Simulation summary

At the DFT (PBE) level, MnHg₂ (P6/mmm) shows a highest magnetic moment on any atom of 4.10 μ_B, a Js of 0.00 T, an absolute DOS spin polarization at EF of 0.0 % and a magnetic energy difference ΔE = E_other − EFM (lowest-energy other order) of -39 meV per magnetic atom.
At the DFT (PBE) level, Cr₄Rh₃Ge (P4/mmm) shows a highest magnetic moment on any atom of 2.28 μ_B, a Js of 0.00 T, an absolute DOS spin polarization at EF of 0.0 % and a magnetic energy difference ΔE = E_other − EFM (lowest-energy other order) of -229 meV per magnetic atom.
According to r2SCAN+U, Ca₂FeO₄ (P2₁/c) has a highest magnetic moment on any atom of 3.28 μ_B, a Js of 0.00 T and a magnetic energy difference ΔE = E_other − EFM (lowest-energy other order) of -34 meV per magnetic atom.
According to r2SCAN+U, MnB₂O₄ (Pc) has a highest magnetic moment on any atom of 4.14 μ_B, a Js of 0.00 T and a magnetic energy difference ΔE = E_other − EFM (lowest-energy other order) of -14.6 meV per magnetic atom.
According to r2SCAN meta-GGA, Na₂Fe₃Cl₈ (R-3m) (remark: the magnetic order is undecided) has a highest magnetic moment on any atom of 3.56 μ_B, a Js of 0.00 T and a magnetic energy difference ΔE = E_other − EFM (lowest-energy other order) of -1 meV per magnetic atom.
At the r2SCAN+rVV10 level, YCoSn (P-62m) shows a highest magnetic moment on any atom of 1.46 μ_B, a Js of 0.00 T, an absolute DOS spin polarization at EF of 0.0 % and a magnetic energy difference ΔE = E_other − EFM (lowest-energy other order) of -6.5 meV per magnetic atom.
At the r2SCAN+U level, SrCo₂O₃ (Cmc2₁) shows a highest magnetic moment on any atom of 2.44 μ_B, a Js of 0.00 T and a magnetic energy difference ΔE = E_other − EFM (lowest-energy other order) of -43 meV per magnetic atom.
According to r2SCAN meta-GGA, EuPt₅InP₂ (P4/mmm) has a highest magnetic moment on any atom of 6.71 μ_B, a Js of 0.00 T, an absolute DOS spin polarization at EF of 0.0 % and a magnetic energy difference ΔE = E_other − EFM (lowest-energy other order) of -1 meV per magnetic atom.
According to r2SCAN meta-GGA, SrRu₂O₆ (R32) has a highest magnetic moment on any atom of 1.22 μ_B, a Js of 0.00 T and a magnetic energy difference ΔE = E_other − EFM (lowest-energy other order) of -190.8 meV per magnetic atom. Experiment gives SrRu2O6 (P-31m) an ordered moment of 1.425 μB (for Ru, 7.5 K, neutron powder diffraction).
According to DFT (PBE), ThMn₂AlGe (I4mm) has a highest magnetic moment on any atom of 2.72 μ_B, a Js of 0.00 T, an absolute DOS spin polarization at EF of 0.0 % and a magnetic energy difference ΔE = E_other − EFM (lowest-energy other order) of -12 meV per magnetic atom.
According to r2SCAN+U, NiSnF₆ (R-3) has a highest magnetic moment on any atom of 1.76 μ_B, a Js of 0.00 T and a magnetic energy difference ΔE = E_other − EFM (lowest-energy other order) of -1 meV per magnetic atom.
At the r2SCAN meta-GGA level, U₂TiO₆ (P2/c) (remark: the magnetic order is undecided) shows a highest magnetic moment on any atom of 1.67 μ_B and a magnetic energy difference ΔE = E_other − EFM (lowest-energy other order) of 1 meV per magnetic atom.
At the r2SCAN+U+rVV10 level, Zn₂FeOCl₅ (Pmm2) shows a highest magnetic moment on any atom of 3.84 μ_B, a Js of 0.00 T and a magnetic energy difference ΔE = E_other − EFM (lowest-energy other order) of -141 meV per magnetic atom.
At the HSEsol level, La₂BrCl₂ (R3m) shows a highest magnetic moment on any atom of 0.07 μ_B and a Js of 0.03 T.
According to r2SCAN meta-GGA, ThCoC (P4₂/mmc) has a highest magnetic moment on any atom of 0.83 μ_B, a Js of 0.00 T, an absolute DOS spin polarization at EF of 0.0 % and a magnetic energy difference ΔE = E_other − EFM (lowest-energy other order) of -13.2 meV per magnetic atom.
At the r2SCAN meta-GGA level, Ti₂Nb₂S₇ (P3m1) (remark: the magnetic order is undecided) shows a highest magnetic moment on any atom of 0.58 μ_B, a Js of 0.18 T, an absolute DOS spin polarization at EF of 24 % and a magnetic energy difference ΔE = E_other − EFM (lowest-energy other order) of 0.0 meV per magnetic atom.
According to r2SCAN+rVV10, Rb₂LiCuCl₆ (P-3m1) has a highest magnetic moment on any atom of 0.81 μ_B, a Js of 0.00 T and a magnetic energy difference ΔE = E_other − EFM (lowest-energy other order) of -24 meV per magnetic atom.
At the r2SCAN meta-GGA level, Sr₂CoScAsO₃ (P4/nmm) (remark: the magnetic order is undecided) shows a highest magnetic moment on any atom of 0.64 μ_B, a Js of 0.05 T, an absolute DOS spin polarization at EF of 35 % and a magnetic energy difference ΔE = E_other − EFM (lowest-energy other order) of 0.0 meV per magnetic atom.
According to r2SCAN+rVV10, VOF2·H2O (Imm2) has a highest magnetic moment on any atom of 0.71 μ_B, a Js of 0.00 T and a magnetic energy difference ΔE = E_other − EFM (lowest-energy other order) of -30 meV per magnetic atom.
According to r2SCAN meta-GGA, Fe₆ZnInH₂ (Fm-3m) has a highest magnetic moment on any atom of 2.44 μ_B, a Js of 1.63 T, an absolute DOS spin polarization at EF of 12 % and a magnetic energy difference ΔE = E_other − EFM (lowest-energy other order) of 155 meV per magnetic atom.
At the r2SCAN meta-GGA level, GdScS₃ (Pnma) shows a highest magnetic moment on any atom of 6.97 μ_B, a Js of 0.00 T and a magnetic energy difference ΔE = E_other − EFM (lowest-energy other order) of 0.0 meV per magnetic atom.
According to r2SCAN meta-GGA, Cu₂CrSnS₄ (I-42m) (remark: the magnetic order is undecided) has a highest magnetic moment on any atom of 3.32 μ_B, a Js of 0.29 T and a magnetic energy difference ΔE = E_other − EFM (lowest-energy other order) of 2 meV per magnetic atom.
At the r2SCAN+U level, CrVBr₄ (C2/c) shows a highest magnetic moment on any atom of 3.58 μ_B, a Js of 0.00 T and a magnetic energy difference ΔE = E_other − EFM (lowest-energy other order) of -6.7 meV per magnetic atom.
At the r2SCAN+U level, BaV₂Cl₆ (P-31m) (remark: the magnetic order is undecided) shows a highest magnetic moment on any atom of 2.52 μ_B, a Js of 0.28 T and a magnetic energy difference ΔE = E_other − EFM (lowest-energy other order) of -0.1 meV per magnetic atom.